First-principles data

[DFT (r2SCAN)] intermetallic Ru₇Co (Fm3̄m): average DOS within approximately ±0.2 eV of the Fermi level = 1.019 states/eV per atom
[vdW-DF-C09] Na1 Sc1 Se1 Te1 (R3m): atomic volume = 25 Å^3/atom
[DFT (r2SCAN)] AlSb (aluminum antimonide) (P4₂/mnm), uniaxially strained by -1% along [110] (remark: without LO-TO splitting): highest-frequency Γ mode without LO–TO splitting = 334 cm^-1 [lab value: unstrained AlSb (F-43m): highest zone-centre phonon 319 cm⁻¹ (infrared reststrahlen reflectivity)]
[DFT (r2SCAN)] NiAs-type TiS, -1.6% (101̄0) biaxial strain: average band velocity magnitude at E_F = 2.840 10⁵ m/s, E_strain = 5.920 meV/atom, half-trace of the in-plane stress tensor (compression negative) = -4.258 GPa
[DFT (r2SCAN)] Zn₂SnTe₄ (zinc tin telluride) (P4̄2m): ρ = 5.595 g/cm³, avg. NN distance r_NN = 2.681 angstrom, a = 6.109 angstrom, lattice constant c = 6.043 angstrom, mean Te–neighbor distance (3 nearest neighbors) = 2.704 angstrom
[hybrid DFT (HSE06)] C1 N2 Ti6 Zr3 (C2/m): average DOS within approximately ±0.4 eV of the Fermi level = 0.466 states/eV per atom
[DFT-PBEsol] Al3 As2 Ga2 P3 (R3m), -0.5% (0001) biaxial strain: static relative permittivity = 12
[hybrid DFT (HSE06)] Y₃GaO₆ (yttrium gallium oxide) (Cmc2₁): longest Ga bond length in the first coordination shell = 1.865 angstrom
[revTPSS] CsBiTe₂ (cesium bismuth telluride) (R3m) (remark: doubtful: it includes the strain energy of another functional's geometry): formation energy per atom = -0.7 eV per atom
[DFT-PBEsol] WC-type RuB: C13 = 177.1 GPa, C33 = 764.4 GPa, C44 = 177.6 GPa, Hill-averaged Poisson ratio = 0.255, speed of sound (longitudinal, polycrystalline) = 7.966 km s⁻¹, aggregate shear-wave velocity V_S = 4.567 km s⁻¹
[DFT (r2SCAN)] Mo₆RuAlC₄ (molybdenum ruthenium aluminum carbide) (P6̄m2): formation energy per atom = 0.0 eV per atom
[HSE06+D3(BJ)] Y3H3I2ClBr3 (Cm), on the lattice of Ac3H3I2ClBr3: calculated lowest direct bandgap = 4.223 eV
[BEEF-vdW] HfMo3N4 (I4/mmm): formation energy per atom = -0.4 eV per atom
[LDA (VWN)] Ti3CoRh2 (P4/mmm): average DOS within approximately ±0.4 eV of the Fermi level = 1.247 states/eV per atom, maximum local spin moment = 0.000 Bohr magnetons
[DFT (r2SCAN)] intermetallic Pd₂InAl₂ (C2/m): calculated bandgap energy = 0.0 eV
[DFT (r2SCAN)] MgCdZn₂S₄ (magnesium cadmium zinc sulfide) (I4̄2m): lowest q = 0 optical phonon frequency ν_opt (minus sign if imaginary) = 76.58 cm^-1, average high-frequency dielectric constant = 4.973, zero-frequency electronic refractive index (directional average) = 2.230, birefringence (n_e − n_o) = -0.005
[PET-OMat-S+D3(BJ) (machine-learned potential)] Al2 In3 P3 Sb2 (R3m): bulk elastic modulus = 58 GPa
[PET-MAD-S 1.6 (machine-learned potential)] intermetallic Zn₂ScPd₂ (C2/m) (remark: doubtful: the cell is unstable against strain in DFT): shear modulus (VRH average) = 23.60 GPa, Hill-averaged Young's modulus = 64.87 GPa, Hill-averaged Poisson ratio = 0.375, speed of sound (longitudinal, polycrystalline) = 3.799 km s⁻¹, aggregate shear-wave velocity V_S = 1.701 km s⁻¹, Θ_D (elastic) = 227.6 K
[HSE06+D3(BJ)] S2 Se4 Sn1 Ti2 (C2) (remark: without LO-TO splitting): highest-frequency Γ mode without LO–TO splitting = 364 cm^-1
[hybrid DFT (HSE06)] Ag₂NaNbSe₄ (silver sodium niobium selenide) (I4̄2m), same cell size and shape as K₂NaNbSe₄: calculated bandgap energy = 1.1 eV
[DFT-PBEsol] SrIr₂Ge₂ (strontium iridium germanide) (Fmmm): a = 5.904 angstrom, lattice constant b = 5.907 angstrom, lattice constant c = 10.66 angstrom, ρ = 11.03 g/cm³, avg. NN distance r_NN = 2.616 angstrom, mean Sr–neighbor distance (16 nearest neighbors) = 3.321 angstrom
[HSEsol] intermetallic Zn₅Cu₄ (I4/mmm), at a pressure of 4 GPa: average DOS within approximately ±0.2 eV of the Fermi level = 0.174 states/eV per atom
[GFN1-xTB (tight binding)] C1 Si2 (I4₁/amd): atomic volume = 14 Å^3/atom
[DFT-PBEsol] CoInSi (cobalt indium silicide) (P2₁/m): atomic volume = 15 Å^3/atom
[r²SCAN+rVV10] Br3 O1 W1 (C2/m): a = 13.10 angstrom, lattice constant b = 3.759 angstrom, lattice constant c = 11.32 angstrom, ρ = 5.896 g/cm³, avg. NN distance r_NN = 2.245 angstrom, lattice angle β of the conventional cell = 117.2 ° [lab value: Br3 O1 W1 (phase not stated): density 5.87 g/cm³]
[SevenNet-0+D3(BJ) (machine-learned potential)] B-type Y₂O₃, uniaxially strained by +0.75% along [100]: E_strain = 0.272 meV/atom, uniaxial stress (tension positive) = 0.829 GPa
[DFT-PBEsol] KMgVO₄ (potassium magnesium vanadium oxide) (Cmcm): formation energy per atom = -2.5 eV per atom
[DFT (r2SCAN)] Cs1 Li2 Rb1 Se4 Zr1 (P2): hole eff. mass (directional harmonic avg.) = 1.066 m_e
[DFT-PBEsol] Ag1 Au1 C6 Cu1 Na3 (Cm): electron effective mass = 0.31 m_e
[DFT (r2SCAN)] intermetallic LaPd₂Sn (R3̄m): a = 4.649 angstrom, lattice constant c = 14.43 angstrom, ρ = 8.681 g/cm³, avg. NN distance r_NN = 2.817 angstrom
[DFT-PBEsol] MgLaIr₂Ge₂ (magnesium lanthanum iridium germanide) (P3̄m1): product of resistivity and electron mean free path in the ab plane = 12.18 10⁻¹⁶ Ω m², ρλ figure of merit for c-axis transport = 14.11 10⁻¹⁶ Ω m², Hill-averaged Poisson ratio = 0.289, speed of sound (longitudinal, polycrystalline) = 4.385 km s⁻¹, aggregate shear-wave velocity V_S = 2.387 km s⁻¹, Θ_D (elastic) = 300.2 K
[DFT-PBEsol] Mo₂Ge (molybdenum germanide) (I4/mcm): average DOS within approximately ±0.4 eV of the Fermi level = 0.822 states/eV per atom, ω_max(Γ) of the simulation cell = 343.8 cm^-1